DFT results

When SrMg2Si2 in P-3m1 is calculated with DFT-r2SCAN (remark: without LO-TO splitting), the highest phonon wavenumber at q = 0 (without LO–TO splitting) is 280 1/cm.

When rock-salt BaO in Fm-3m (at 3 GPa) is calculated with DFT (LDA) (remark: without LO-TO splitting), the highest phonon wavenumber at q = 0 (without LO–TO splitting) is 125 1/cm. In the lab, BaO (Fm-3m) at ambient pressure shows a highest zone-centre phonon of 146 cm⁻¹ (infrared TO mode).

We ran DFT-PBEsol on CdAs2O6 in P-31m (+1.5% uniaxial strain along [0001]) (remark: without LO-TO splitting) and found that its highest phonon wavenumber at q = 0 (without LO–TO splitting) is 717 1/cm.

We ran DFT-PBEsol on 3C-GaP (under an applied pressure of 4 GPa) (remark: without LO-TO splitting) and found that its highest phonon wavenumber at q = 0 (without LO–TO splitting) is 376 1/cm. In the lab, GaP (F-43m) at ambient pressure shows a highest zone-centre phonon of 364.2 cm⁻¹ (far-infrared ellipsometry).

When Al2Pt in I4/mmm, No. 139 is calculated with DFT-PBEsol (remark: without LO-TO splitting), the highest phonon wavenumber at q = 0 (without LO–TO splitting) is 438 1/cm.

When Sc2GaN3 in Immm, No. 71 is calculated with DFT-PBEsol (remark: without LO-TO splitting), the highest phonon wavenumber at q = 0 (without LO–TO splitting) is 595 1/cm.

We ran DFT-PBEsol on Hf2TaC3 in P-3m1, No. 164 (remark: without LO-TO splitting) and found that its highest phonon wavenumber at q = 0 (without LO–TO splitting) is 662 1/cm.

We ran DFT-PBEsol on AlB2-type MgB2 in P6/mmm, No. 191 ((11-20)-plane biaxial strain: -2.4%) (remark: without LO-TO splitting) and found that its highest phonon wavenumber at q = 0 (without LO–TO splitting) is 715 1/cm.

When YB2C2 in P4/mbm, No. 127 is calculated with DFT-PBEsol (remark: without LO-TO splitting), the highest phonon wavenumber at q = 0 (without LO–TO splitting) is 1356 1/cm.

We ran DFT (LDA) on YP6 in Pm-3m, No. 221 (remark: without LO-TO splitting) and found that its highest phonon wavenumber at q = 0 (without LO–TO splitting) is 501 1/cm.

We ran DFT-PBEsol on Ti2PtAl in I4/mmm (remark: without LO-TO splitting) and found that its highest phonon wavenumber at q = 0 (without LO–TO splitting) is 352 1/cm.

When wurtzite SiC is calculated with PET-MAD-S 1.6+D3(BJ) (machine-learned potential) (remark: without LO-TO splitting), the highest phonon wavenumber at q = 0 (without LO–TO splitting) is 835 1/cm. Experimentally, SiC (3C (zinc blende), F-43m) has a highest zone-centre phonon of 797.5 cm⁻¹ (292 K, FTIR reflectance).

When rock-salt RbF in Fm-3m (at 3 GPa) is calculated with DFT-PBEsol (remark: without LO-TO splitting), the highest phonon wavenumber at q = 0 (without LO–TO splitting) is 182 1/cm. When RbF (Fm-3m) at ambient pressure is measured, the highest zone-centre phonon is 156 cm⁻¹ (far-infrared reflection).

When HfSnC2 in P-4m2 is calculated with AM05 (remark: without LO-TO splitting), the highest phonon wavenumber at q = 0 (without LO–TO splitting) is 672 1/cm.

When LiLuO2 in I41/amd is calculated with DFT-PBEsol (remark: without LO-TO splitting), the highest phonon wavenumber at q = 0 (without LO–TO splitting) is 516 1/cm.

When TaW2Nb in Pmmm is calculated with PET-OMAD-S (machine-learned potential) (remark: without LO-TO splitting), the highest phonon wavenumber at q = 0 (without LO–TO splitting) is 250 1/cm.

When NaCl-type YAs is calculated with PET-OMat-S (machine-learned potential) (remark: without LO-TO splitting), the highest phonon wavenumber at q = 0 (without LO–TO splitting) is 165 1/cm.

When In3GaAs4 in P-4m2, No. 115 is calculated with PET-OMAD-S (machine-learned potential) (remark: without LO-TO splitting), the highest phonon wavenumber at q = 0 (without LO–TO splitting) is 237 1/cm.

When LiNO3 in R-3c, No. 167 is calculated with PET-OMAD-S (machine-learned potential) (remark: without LO-TO splitting), the highest phonon wavenumber at q = 0 (without LO–TO splitting) is 1384 1/cm. In the lab, it shows a highest zone-centre phonon of 1385 cm⁻¹ (single crystal, polarized Raman spectroscopy).

We ran DFT-r2SCAN on RhAl3 in Pm-3m, No. 221 (remark: without LO-TO splitting) and found that its highest phonon wavenumber at q = 0 (without LO–TO splitting) is 379 1/cm.

We ran DFT (LDA) on YCdPb in F-43m, No. 216 (remark: without LO-TO splitting) and found that its highest phonon wavenumber at q = 0 (without LO–TO splitting) is 159 1/cm.

When TiNiSn in F-43m, No. 216 (cell parameters taken from HfNiSn) is calculated with PW91 (remark: without LO-TO splitting), the highest phonon wavenumber at q = 0 (without LO–TO splitting) is 203 1/cm. In the lab, unstrained TiNiSn (F-43m) shows a highest zone-centre phonon of 255 cm⁻¹ (Raman spectroscopy).

We ran vdW-DF2 on Mo3Al in Pm-3m (remark: without LO-TO splitting) and found that its highest phonon wavenumber at q = 0 (without LO–TO splitting) is 305 1/cm.

We ran DFT-PBEsol on AgCuTi in P3m1, No. 156 (remark: without LO-TO splitting) and found that its highest phonon wavenumber at q = 0 (without LO–TO splitting) is 243 1/cm.